Simulation summary

SnZrBr6 in R-3
functional: DFT (r2SCAN)
remark: doubtful
hole mass (harmonic mean over directions): 1.292 m_e

Au4Ag2ZnCd in I4/mmm
functional: DFT-PBEsol
density of states within about 0.2 eV of the Fermi level: 0.287 states/eV per atom

Li5AgSb2O8 in P-4
functional: MACE-MPA-0 (machine-learned potential)
volume: 12.5 Å³ per atom

GaN, +1.2% strain applied along the [11-20] axis
functional: DFT (r2SCAN)
energy relative to the unstrained cell: 1.431 meV/atom
uniaxial stress, positive in tension: 3.461 GPa

LuNiF6 in R-3
functional: DFT-PBEsol
formation energy: -2.74 eV per atom

MgCu2SiSeTe3 in Cm, +1.5% biaxial strain parallel to (001)
functional: DFT (r2SCAN)
remark: without LO-TO splitting
highest zone-center phonon frequency: 363 cm⁻¹

CaAuSb in P63mc
functional: hybrid DFT (HSE06)
remark: without LO-TO splitting
highest zone-center phonon frequency: 212 cm⁻¹

Ag2CdSiSSe3 in Cm, +2% biaxial strain parallel to (001)
functional: hybrid DFT (HSE06)
lattice constant a: 8.268 Å
lattice constant b: 8.377 Å
lattice constant c: 7.137 Å
density: 5.121 g/cm³
mean distance to the nearest neighbour: 2.365 Å
shortest distance from Ag to its first shell of neighbours: 2.548 Å

Sc2N in P63mc
functional: hybrid DFT (HSE06)
remark: doubtful: it includes the strain energy of another functional's geometry
formation energy: -1.36 eV per atom

Ti2W3 in R-3m
functional: DFT-PBEsol
remark: without LO-TO splitting
highest zone-center phonon frequency: 275 cm⁻¹

θ-Al2O3
functional: DFT-PBEsol
volume: 9.4 Å³ per atom
experiment: volume = 9.37 Å³/atom (diffraction)

CdHfZn in I4mm
functional: DFT (r2SCAN)
formation energy: -0.10 eV per atom

VNi2Al3 in P4/mmm
functional: DFT (r2SCAN)
density of states within about 0.4 eV of the Fermi level: 0.479 states/eV per atom

Nb3W5 in Im-3m
functional: PET-MAD-S 1.6 (machine-learned potential)
longitudinal speed of sound in a polycrystal: 4.439 km/s
transverse speed of sound in a polycrystal: 2.338 km/s
elastic Debye temperature: 304.4 K

InAl4NAs4 in R3m
functional: GFN1-xTB (tight binding)
volume: 20.7 Å³ per atom

Pb2SnSTe2 in P3m1, at 1.5 GPa
functional: DFT-PBEsol
volume: 29.0 Å³ per atom

tetragonal scheelite BiVO4, +2% strain applied along the [001] axis
functional: DFT (r2SCAN)
lattice constant a: 5.092 Å
lattice constant c: 11.85 Å
density: 7.000 g/cm³
mean distance to the nearest neighbour: 1.839 Å
shortest distance from Bi to its first shell of neighbours: 2.419 Å
longest distance from Bi to its first shell of neighbours: 2.508 Å
experiment: unstrained BiVO4 (pucherite, Pbcn): density = 6.57 g/cm³ (calculated from X-ray cell); unstrained BiVO4 (tetragonal scheelite type, I41/a): a = 5.147, c = 11.722 Å

MgTe in Fm-3m, at 2 GPa
functional: DFT (r2SCAN)
volume: 25.3 Å³ per atom
experiment: MgTe (P63mc) at ambient pressure: volume = 32.42 Å³/atom (diffraction)

Cd5ZnSe4Te2 in P3m1
functional: DFT (r2SCAN)
lattice constant a: 4.377 Å
lattice constant c: 21.60 Å
density: 5.554 g/cm³
mean distance to the nearest neighbour: 2.649 Å

SrMgAg in I4/mmm
functional: DFT (r2SCAN)
resistivity times mean free path, ρλ (along c): 24.79 10⁻¹⁶ Ω m²

MgPd3Ag2 in P-3m1
functional: DFT (r2SCAN)
formation energy: -0.32 eV per atom

P2Te in P21/m
functional: BEEF-vdW
formation energy: 0.13 eV per atom

CsKNaAs in P-3m1
functional: hybrid DFT (HSE06)
density: 2.972 g/cm³
mean distance to the nearest neighbour: 3.347 Å
lattice constant a: 5.358 Å
mean distance from the As site to its 3 nearest neighbours: 3.095 Å

In2BiSbS2 in Cm, -3% uniaxial strain along [010]
functional: r2SCAN+D3(BJ)
volume: 29.5 Å³ per atom

CaCu4Tl in F-43m
functional: vdW-DF-C09
bulk modulus: 99 GPa

LaY5Sc2O12 in P1
functional: SG4
volume: 14.2 Å³ per atom

Mo2GaC MAX phase in P63/mmc, +2% biaxial strain in the (0001) plane
functional: DFT (r2SCAN)
lattice constant a: 3.116 Å
lattice constant c: 12.80 Å
density: 8.446 g/cm³
mean distance to the nearest neighbour: 2.279 Å
shortest distance from Ga to its first shell of neighbours: 2.743 Å
longest distance from Ga to its first shell of neighbours: 3.116 Å
experiment: unstrained Mo2GaC (P63/mmc): a = 3.01, c = 13.18 Å (powder), density = 8.79 g/cm³ (theoretical density from lattice parameters)

Al4NAs3 in Amm2, +1.5% biaxial strain parallel to (001)
functional: hybrid DFT (HSE06)
remark: doubtful
calculated band gap: 0.22 eV

HgIn2Te2Se2 in P2
functional: HSE12
bulk modulus: 31 GPa

GaS in R-3m, -0.5% strain applied along the [0001] axis
functional: DFT (LDA)
calculated band gap: 1.33 eV
experiment: GaS (3-layer polytype, R-3m): band gap = 2.55 eV (film, room-temperature photoluminescence)

Ga2SeTe2 in Cc, -1% biaxial strain parallel to (010)
functional: hybrid DFT (HSE06)
calculated smallest direct gap: 1.943 eV
experiment: unstrained Ga2SeTe2 (defect zincblende with ordered vacancy planes, F-43m): band gap = 1.22 eV (optical transmission and reflectance)

AgSn2 in I4/mcm
functional: PET-OMAD-S (machine-learned potential)
lowest optical phonon at the zone centre (negative if imaginary): 45.19 cm⁻¹